Computed values

TaZr2P3 [I4/mmm, #139] by GGA-PBE => density of states within about 0.2 eV of the Fermi level 0.521 states/eV per atom
ordered TlBr0.5Cl0.5 [P4/mmm, #123] by GGA-PBE => elastic constant C33 38.65 GPa, elastic constant C44 5.95 GPa, Poisson's ratio (Hill average) 0.329, longitudinal speed of sound in a polycrystal 2.163 km/s, transverse speed of sound in a polycrystal 1.092 km/s, elastic Debye temperature 115.0 K
ε-iron monosilicide, +1.6% [111] uniaxial strain by SevenNet-0 (machine-learned potential) => lowest optical phonon at the zone centre (negative if imaginary) 113.2 cm⁻¹
ordered Ta0.6Nb0.4C [Cm, #8] by GGA-PBEsol => mean distance from the C site to its 6 nearest neighbours 2.256 Å
InBN2 [R3m, #160] by HSE => theoretical band gap 1.91 eV
β-silicon carbide, (001)-plane biaxial strain: -1% by GGA-PBEsol => energy relative to the unstrained cell 2.871 meV/atom, mean in-plane stress, positive in tension -4.449 GPa
MnFeAs [P4/nmm, #129] by LAK => density of states within about 0.4 eV of the Fermi level 0.653 states/eV per atom, largest spin moment on one atom 3.779 μB [measured: ordered moment 3.6 μB (Cu2Sb type, for Mn, M(II) site, mainly Mn)]
TiTaRu2 [P4/mmm] by PET-MAD-S 1.6 (machine-learned potential) (remark: without LO-TO splitting) => highest zone-center phonon 238 cm-1
Ba3BPO7 [P63mc, #186], -1.5% [0001] uniaxial strain by GGA-PBE => energy relative to the unstrained cell 1.178 meV/atom, uniaxial stress, positive in tension -1.546 GPa
CuInAsCl [I212121, #24], biaxially strained by +2% in the (100) plane, cell otherwise fixed by LDA (remark: doubtful) => density of states within about 0.2 eV of the Fermi level 0.029 states/eV per atom
molybdenum ditelluride (MoTe2), nanosheet by GGA-PBEsol (remark: without LO-TO splitting) => highest zone-center phonon 295 cm-1
CrNbN2 [Fd-3m, #227] by GGA-PBEsol => density of states within about 0.4 eV of the Fermi level 0.515 states/eV per atom, spin polarisation near the Fermi level 14.78 %, shear modulus (Hill average) 119.4 GPa, Young's modulus (Hill average) 316.5 GPa, largest spin moment on one atom 1.912 μB, energy relative to the P4/mmm order 12.80 meV/atom
SrNiF4 [Cmc21, #36] by PBE+U => volume 14.0 Å³/atom
ordered Hf0.5Zr0.5N [C2/m, #12] by GGA-PBEsol => volume 12.0 Å³/atom
NbMoN2 [P-6, #174] by PET-OMat-S (machine-learned potential) => volume 11.3 Å³/atom
titanium dioxide (TiO2) [P3221, #154], under uniaxial strain of +1.6% in the [1-100] direction, other dimensions fixed by GFN1-xTB (tight binding) => theoretical smallest direct gap 3.158 eV [measured: unstrained TiO2 (anatase, I41/amd): smallest direct gap 3.5 eV]
Sn2SiGeSe8, sheet, +1.2% biaxial strain in its plane by LDA => energy relative to the unstrained cell 3.419 meV/atom, mean in-plane stress, positive in tension 1.159 N/m
InB5As6 [Amm2, #38] by LDA => density of states within about 0.4 eV of the Fermi level 0.093 states/eV per atom
InSbS4 [Cmmm, #65], at p = 2 GPa by optB88-vdW (remark: doubtful) => density of states within about 0.2 eV of the Fermi level 0.193 states/eV per atom
HfZrGe2O8 [I-4], +1.6% biaxial strain in the (001) plane by MACE-MPA-0+D3(BJ) (machine-learned potential) => volume 10.7 Å³/atom
ordered Sn0.25Ge0.625Si0.125 [R3m, #160], biaxially strained by -3% in the (0001) plane, cell otherwise fixed by MACE-MPA-0 (machine-learned potential) => energy relative to the unstrained cell 20.31 meV/atom, mean in-plane stress, positive in tension -4.532 GPa
ordered GaTe0.5Se0.5, nanosheet by LDA => theoretical band gap 1.22 eV
NbSi6C7 [R3m, #160] by GFN1-xTB (tight binding) => density of states within about 0.4 eV of the Fermi level 0.234 states/eV per atom
boron nitride (BN) [Fmm2, #42], (010)-plane biaxial strain: +4.5% by GW (G0W0 from PBE) => theoretical smallest direct gap 5.740 eV [measured: BN (hexagonal (h-BN), P63/mmc): smallest direct gap 6.4 eV (film, 300 K, photocurrent spectroscopy)]